FePd10Al (P3m1)
functional: r2SCAN
largest local moment: 3.57 μ_B
J_s: 0.37 T
abs((N_↑ − N_↓)/(N_↑ + N_↓)) at E_F: 44 %
min(E_non-FM) − E_FM: 54 meV per magnetic atom

CsAlSeI2 (Immm), start: r²SCAN
functional: GW (G0W0@r2SCAN)
calculated energy band gap: 5.10 eV

Na2OH6F6 (P21/c)
functional: HSE06+D3
atomic volume: 10.3 A^3/atom

Ta2Te (P4/nmm)
functional: r2SCAN+rVV10
exfoliation energy per unit area: 32.3 meV/Å²

AlCrO3 (R-3)
functional: r2SCAN+rVV10
crystallographic density D_x: 4.67 g cm⁻³
energy relative to competing phases: 17 meV/atom
atomization energy per atom: 6.12 eV per atom

Li5Cr2H12 (C2/m)
functional: r2SCAN
largest local moment: 1.74 μ_B
J_s: 0.00 T
min(E_non-FM) − E_FM: -73 meV per magnetic atom

CsKAu2Cl6 (I-4m2)
functional: HSE06
calculated minimum direct band gap: 0.85 eV

LaPt3S4 (Pm-3n)
functional: r2SCAN
magnetization M: 0.00 Bohr magnetons per atom

TeSe5 (C2)
functional: optB86b-vdW
magnetization M: 0.00 Bohr magnetons per atom

Ac2VReO6 (Fm-3m)
functional: r2SCAN
magnetization M: 0.00 Bohr magnetons per atom

manganese(II) hydride (MnH2) (Fm-3m)
functional: r2SCANh
heat of formation: 0.01 eV per atom

CaBiO2I (Cmcm)
functional: r2SCAN+rVV10
atomic volume: 21.2 A^3/atom

SrCaVO4 (C2)
functional: r2SCAN+U
largest local moment: 0.74 μ_B
J_s: 0.00 T
min(E_non-FM) − E_FM: -12 meV per magnetic atom

GdRh2GeSi (P4/mmm)
functional: r2SCAN
crystallographic density D_x: 9.06 g cm⁻³
energy relative to competing phases: -2 meV/atom
atomization energy per atom: 5.75 eV per atom
density of states at the Fermi level: 0.29 per eV per atom

Ni3GeH (Pm-3m)
functional: PBEsol+DMFT at 600 K with a fixed double counting, paramagnetic
DMFT bandgap E_g in the PM phase: 0.0 eV
effective mass enhancement from dynamical mean-field theory: 1.3
γ per formula unit (DMFT): 12.1 mJ/(mol K²)
maximum root-mean-square z component of the instantaneous local moment in DMFT: 0.98 μ_B
maximum single-axis long-lived local moment of the paramagnetic phase from DMFT: 0.1 μ_B

aluminium antimonide (AlSb) (R-3m)
functional: PBE
atomic volume: 30.6 A^3/atom
lab value: AlSb (F-43m): volume = 28.86 Å³/atom (diffraction)